Compound; Space group; Case; expt.; Method; Remark; Result
ZnZr(SO4)3; R3c; (11-20) surface, ending in 4 O over S and S; -; r2SCAN meta-GGA; -; "energy of filled surface states above the top of the valence band 1.77 eV; direction-averaged surface stress (tensile positive) 0.8 N/m"
InAlAs2; R3m; -; -; r²SCAN+rVV10 with HSE06 band edges; -; "p-type Fermi-level pinning energy relative to the valence band maximum -0.48 eV; n-type pinning energy below the conduction band minimum -0.41 eV"
half-Heusler NiTbSb(100) slab; -; Ni termination above TbSb, from the bulk band edges; -; HSE06 hybrid DFT; 4f levels left out; E_vac − E_VBM 3.88 eV
MgCd3Se4; P-43m; Li on Cd's site; -; r²SCAN+rVV10 with HSE06 band edges; further charges may be stable; "acceptor level (0/1-) above Ev 0.36 eV; acceptor level (0/1-) below Ec 1.68 eV"
olivine-type calcium thiosilicate; -; Li-on-Ca substitution (Li_Ca), on the 4a site, fractional coordinates 0, 0, 0; -; DD-RSH-CAM; further charges may be stable; "transition level (1+/1-) above Ev 1.33 eV; transition level (1+/1-) below Ec 3.95 eV"
monoclinic Ga2MgBa2P4; C2/m; vacancy on the Ga sublattice (V_Ga); -; HSE06 hybrid DFT; further charges may be stable; "transition level (1+/1-) above Ev 0.33 eV; transition level (1+/1-) below Ec 0.58 eV; transition level (1-/3-) above Ev 0.91 eV; transition level (1-/3-) below Ec 0.01 eV"
Ag2Cd3P10; R3m; Ag vacancy, site 3a at 0 0 0, in the growth that favours it most; -; r²SCAN with HSE06 band edges; further charges may be stable; formation energy with the Fermi level at midgap 1.10 eV
SrGa2B2O7; Cmcm; (111) surface, ending in half a plane of O over GaB, O, half a plane of O and O; -; r2SCAN meta-GGA; -; calculated surface band gap 3.62 eV
InAs0.489Sb0.511; F-43m; random alloy; -; r²SCAN+rVV10; -; "mixing energy per atom (ΔE_mix) 16.8 meV per atom; interaction parameter of mixing Ω_mix 0.134 eV per shared site; mass per unit volume 5.66 g/cm^3; excess volume relative to Vegard's law -0.1 %"
orthorhombic Hf2N2S; Immm; P-on-S substitution (P_S); -; r²SCAN with HSE06 band edges; -; "donor level (1+/0) above Ev 0.59 eV; donor level (1+/0) below Ec 2.61 eV; acceptor level (0/1-) above Ev 0.79 eV; acceptor level (0/1-) below Ec 2.41 eV"
cubic Sr3BaF8; Pm-3m; native F interstitial (F_i); -; r²SCAN with HSE06 band edges; -; full width at half maximum of the emission band at 300 K for electron capture at charge 0 0.66 eV
orthorhombic FeNa2KO3(001) slab; Pnma; 2 Na termination above O; -; r²SCAN+U; -; "energy of filled surface states above the top of the valence band 0.29 eV; bulk CBM minus lowest unoccupied surface-state energy 0.74 eV; direction-averaged surface stress (tensile positive) -0.6 N/m"
InAlP2; I-42d; O on P's site; -; r²SCAN with HSE06 band edges; -; full width at half maximum of the emission band at 300 K for electron capture at charge 0 0.44 eV
Ca4Ir0.75Pd0.25O6; R-3c; random solid solution; -; r2SCAN meta-GGA; -; "mixing energy per atom (ΔE_mix) 0.4 meV per atom; interaction parameter of mixing Ω_mix 0.023 eV per shared site; total spin moment per atom 0.07 μB/atom; mass per unit volume 5.08 g/cm^3; excess volume relative to Vegard's law 0.0 %"
orthorhombic ZnHgS2; Pmn2_1; vacancy on the S sublattice (V_S), Wyckoff position 2a at (0, 0.11, 0.61), chemical potentials most favourable to the defect; -; r²SCAN with HSE06 band edges; -; "energy of formation for net charge +2 with the electron chemical potential at the VBM -0.22 eV; energy of formation for net charge 0 with the electron chemical potential at the VBM 0.74 eV; energy of formation for net charge -1 with the electron chemical potential at the VBM 2.54 eV; energy of formation for net charge -2 with the electron chemical potential at the VBM 4.13 eV"
triclinic K2GeSe3; P-1; Al-on-Ge substitution (Al_Ge), at the allowed chemical potentials that minimize its formation energy; -; r²SCAN+rVV10 with HSE06 band edges; further charges may be stable; formation energy with the Fermi level at midgap 0.43 eV
monoclinic Hg5CsCl11; C2/m; -; -; r²SCAN+rVV10; -; "single-layer electron affinity 3.97 eV; layer thickness d (between outermost atomic centres) 6.32 angstrom; basal spacing of the crystal 6.99 angstrom; shortest interatomic distance between layers 3.10 angstrom"
tetragonal magnesium germanium diarsenide; I-42d; vacancy on the As sublattice (V_As); -; DD-RSH-CAM; -; "triple donor level (3+/2+) above Ev 0.13 eV; triple donor level (3+/2+) below Ec 1.59 eV; double donor level (2+/1+) above Ev 0.15 eV; double donor level (2+/1+) below Ec 1.57 eV; donor level (1+/0) above Ev 0.53 eV; donor level (1+/0) below Ec 1.19 eV"
orthorhombic titanium nitride fluoride; Pmmn; -; -; r²SCAN+rVV10; -; "basal spacing of the crystal 5.69 angstrom; shortest interatomic distance between layers 2.85 angstrom"
tetragonal Cu3Y2Ca(100) slab; P4/mmm; CaY2 termination above 3 Cu; -; r2SCAN meta-GGA; -; work function Φ 3.19 eV
CdAl4As4Se; R3m; As vacancy, site 3a at 0 0 0.05, in the growth that favours it most; -; r²SCAN with HSE06 band edges; further charges may be stable; energy of formation for net charge -3 with the electron chemical potential at the VBM 9.23 eV
baddeleyite (zirconium(IV) oxide); -; Ca-on-Zr substitution paired with a Ca-on-Zr substitution (Ca_Zr–Ca_Zr); -; HSE06 hybrid DFT; -; total magnetic moment in charge state -4 0 μ_B
wurtzite aluminum antimonide; -; Sm-on-Al substitution, at the chemical potential limit most favorable to the defect; -; r²SCAN+rVV10 with HSE06 band edges; -; "energy of formation for net charge +2 with the electron chemical potential at the VBM 3.03 eV; energy of formation for net charge +1 with the electron chemical potential at the VBM 2.56 eV; energy of formation for net charge 0 with the electron chemical potential at the VBM 2.38 eV; energy of formation for net charge -1 with the electron chemical potential at the VBM 3.88 eV; energy of formation for net charge -2 with the electron chemical potential at the VBM 5.79 eV; energy of formation for net charge -3 with the electron chemical potential at the VBM 8.08 eV"
half-Heusler PtTmSb; -; H at an interstitial site (H_i), at the allowed chemical potentials that minimize its formation energy; -; r²SCAN with HSE06 band edges; -; formation energy with the Fermi level at midgap 1.68 eV
orthorhombic La2BaS4(102) slab; Pnma; BaS termination above Ba; -; r²SCAN+rVV10; -; "displacement of surface sulfur atoms away from the middle of the slab 0.08 angstrom; displacement of surface barium atoms away from the middle of the slab -0.24 angstrom"
tetragonal RuFe3Sr4O12(110) slab; P4/mmm; Sr4O4 termination above Fe3RuO8; -; r2SCAN meta-GGA; -; work function Φ 2.83 eV
PbHI3; P-1; -; -; r²SCAN+rVV10; -; "convex hull distance ΔE_hull 43 meV per atom; cohesive energy 2.36 eV/atom; mass per unit volume 5.20 g/cm^3; formation energy E_f calculated with spin–orbit coupling (SOC) -0.343 eV/atom"
triclinic BiNiO5As(100) slab; P-1; BiO termination above O, from the bulk band edges; -; HSE06 hybrid DFT; -; E_vac − E_VBM 6.57 eV
triclinic BiAgP2S6; P-1; -; band gap = 1.7 eV (powder, 295 K, diffuse reflectance); r²SCAN+rVV10; -; "calculated minimum direct energy gap 1.58 eV; calculated band gap including spin-orbit coupling 1.04 eV"
tetragonal BeZnSe2; I-42d; vanadium-on-Zn substitution, at the allowed chemical potentials that minimize its formation energy; -; r²SCAN with HSE06 band edges; -; "energy of formation for net charge +2 with the electron chemical potential at the VBM 0.12 eV; energy of formation for net charge +1 with the electron chemical potential at the VBM -0.20 eV; energy of formation for net charge 0 with the electron chemical potential at the VBM 1.26 eV; energy of formation for net charge -1 with the electron chemical potential at the VBM 4.44 eV; energy of formation for net charge -2 with the electron chemical potential at the VBM 7.99 eV; energy of formation for net charge -3 with the electron chemical potential at the VBM 12.25 eV"
triclinic AuSeO3; P-1; F-on-O substitution (F_O), Wyckoff position 2i (0.39, 0.06, 0.82); -; HSE06 hybrid DFT; -; "donor level (1+/0) above Ev 1.05 eV; donor level (1+/0) below Ec 1.24 eV; acceptor level (0/1-) above Ev 1.71 eV; acceptor level (0/1-) below Ec 0.57 eV"
hexagonal HfAg2F6; P-62m; S-on-F substitution (S_F), 3g (0.66, 0, 0.5); -; r²SCAN with HSE06 band edges; further charges may be stable; "acceptor level (0/1-) above Ev 2.54 eV; acceptor level (0/1-) below Ec 2.02 eV"